Simulation summary

Cr2GaN (No. 166) / DFT-PBEsol / density of states within about 0.2 eV of the Fermi level 1.048 states/eV per atom / mean Fermi velocity 2.399 10⁵ m/s / spin polarisation near the Fermi level -14.98 % / largest spin moment on one atom 0.321 μB / energy relative to the P63/mmc structure 32.25 meV/atom [lab value: Cr2GaN (P63/mmc): ordered moment 1.56 μB (for Cr, 6 K, neutron powder diffraction)]